CsAu$_3$S$_2$ (P$\bar{3}$m1, #164) was studied in r2SCAN+rVV10, where its modulus of rigidity equals 8 GPa and its Young modulus equals 20 GPa.
Within r²SCAN, KP$_3$O$_8$ (P$\bar{3}$, #147) is found to have a V/N of 12.4 Å³/atom.
Ta$_2$ReRuSb$_2$ (I$\bar{4}$2d, #122) was studied in GGA-PBE, where its V/N equals 20.2 Å³/atom.
Within r²SCAN, Li$_2$HgO$_2$ (Fddd, #70) is found to have a density of 7.11 g/cc, a decomposition energy (negative if stable) of 89 meV per atom and a cohesion energy of 3.25 eV atom⁻¹.
SrBiO2Cl (Cmcm) was studied in HSE06+D3, where its theoretical band gap equals 4.58 eV. As measured, it has a band gap of 3.5 eV (powder).
Within r²SCAN, PbVWO$_6$ (P4mm, #99) is found to have a density of 7.16 g/cc, a decomposition energy (negative if stable) of 67 meV per atom, a cohesion energy of 5.81 eV atom⁻¹ and a density of states at the Fermi energy of 0.19 per eV per atom.
Within r²SCAN, MnPt (Pm-3m) is found to have a magnetic moment per atom of 0.28 μB per atom.
Ba$_2$ZrS$_6$ (P4$_2$/nmc, #137) was studied in HSE06, where its theoretical minimum direct band gap equals 2.34 eV.
YAlH6 (R-3m) was studied in HSE06, where its V/N equals 8.4 Å³/atom.
Within r²SCAN, Zr$_3$V$_3$Si$_2$B (P$\bar{6}$2m, #189) is found to have a V/N of 15.7 Å³/atom.
Within HSE06, BaSO3 (P21/m) is found to have a theoretical minimum direct band gap of 5.86 eV.
CsIn3O5 (Pnma) was studied in r²SCAN, where its magnetic moment per atom equals 0.00 μB per atom.